Simulation summary

r2SCAN+U gives Sr4Fe6O13 (strontium iron oxide) (space group Iba2, No. 45) a calculated electronic band gap of 1.40 eV.

HSE06 predicts that Al2GeO5 (space group Pnnm, No. 58) has a calculated electronic band gap of 5.74 eV.

r2SCAN predicts that Dy5BS4 (space group I4/m, No. 87) (remark: 4f levels left out) has a calculated electronic band gap of 0.00 eV.

HSE06 gives Ag2SiTe3 (space group Imm2, No. 44) a calculated electronic band gap of 0.00 eV.

r2SCANh gives half-Heusler LaPdBi a calculated electronic band gap of 0.65 eV. In experiments on it, the band gap is 0.05 eV (polycrystal, Arrhenius slope of high-temperature resistivity).

HSE06 gives BiScTe3 (bismuth scandium telluride) (space group R3m, No. 160) a calculated electronic band gap of 1.29 eV.

r2SCAN+rVV10 gives ordered AlSb0.5As0.5 (space group P-4m2, No. 115) a calculated electronic band gap of 1.03 eV.

HSE06 predicts that ordered ZnTe0.5S0.5 (space group Cm, No. 8) has a calculated electronic band gap of 2.11 eV. In experiments on ZnTe0.5S0.5 (alloy), the band gap is 2.36 eV.

r2SCANh gives Cs2VF5 (cesium vanadium fluoride) (space group Pnma, No. 62) a calculated electronic band gap of 2.68 eV.

r2SCAN+U gives V2Mo2O11 (vanadium molybdenum oxide) (space group C2/m, No. 12) a calculated electronic band gap of 1.14 eV.

GW (G₀W₀@r2SCAN) predicts that Ca(H2PO4)2·H2O (space group P-1) has a calculated electronic band gap of 9.38 eV.

r2SCAN+rVV10 gives kotoite-type Mg3(BO3)2 a calculated electronic band gap of 6.20 eV.

r2SCAN predicts that Ruddlesden-Popper Sr2TiO4 (space group I4/mmm, No. 139) has a calculated electronic band gap of 2.42 eV. Experiment gives it a band gap of 3.5 eV (powder, UV-Vis against BaSO4).

HSE06 gives La5O2NS4 (space group C2/m, No. 12) a calculated electronic band gap of 2.29 eV.

r2SCAN+U predicts that CuMn2O6 (copper manganese oxide) (space group Pnnm, No. 58) has a calculated electronic band gap of 0.00 eV.

HSE06 predicts that bcc SeF6 (space group Im-3m) has a calculated electronic band gap of 6.93 eV.

r2SCAN+U predicts that Ba3FeSbO7 (space group I4mm) has a calculated electronic band gap of 1.63 eV.

GW (G₀W₀@r2SCAN) gives YAG (Y3Al5O12) (space group Ia-3d, No. 230) a calculated electronic band gap of 7.42 eV. In the lab, it shows a band gap of 6.5 eV.

HSE06 predicts that monoclinic K2TeBr6 has a calculated electronic band gap of 2.76 eV. Measurements on it find an optical gap of 2.17 eV (optical).

HSE06 gives rock-salt YP (space group Fm-3m, No. 225) a calculated electronic band gap of 0.00 eV. In experiments on it, the band gap is 1.0 eV.

an optimally tuned hybrid with spin-orbit coupling predicts that Sr2SiS4 (space group P21/m, No. 11) has a calculated electronic band gap of 4.86 eV. As measured, Sr2SiS4 (P21/m) has a band gap of 4.35 eV (monoclinic P21/m, powder, diffuse reflectance).

HSE06 gives Al6C3N2 (space group R-3m) a calculated electronic band gap of 0.40 eV.

HSE06 gives hexagonal InGaO3 a calculated electronic band gap of 3.28 eV. In the lab, InGaO3 (β-Ga2O3 type, C2/m) shows a band gap of 3.3 eV (approximate).

evGW0 predicts that monoclinic InTaO4 has a calculated electronic band gap of 5.95 eV.

r2SCAN+rVV10 gives ordered AgIn0.5Al0.5Te2 (space group I-4, No. 82) a calculated electronic band gap of 1.08 eV.

HSE06 predicts that pseudowollastonite-type SrSiO3 has a calculated electronic band gap of 6.42 eV.

r2SCAN gives AlAsO3 (space group R-3, No. 148) a calculated electronic band gap of 4.40 eV.

HSE06 predicts that BaNi4O8 (barium nickel oxide) (space group R-3m, No. 166) has a calculated electronic band gap of 1.65 eV.

HSE06 gives MgB2O4 (space group C2/c) a calculated electronic band gap of 8.75 eV.

HSE06 gives ZrPtGe (zirconium platinum germanide) (space group F-43m, No. 216) a calculated electronic band gap of 1.59 eV.

HSE06 predicts that anti-K2NiF4-type Ba4As2O has a calculated electronic band gap of 1.23 eV.

HSE06 predicts that LiAg2Cl3 (lithium silver chloride) (space group P-3m1, No. 164) has a calculated electronic band gap of 3.28 eV.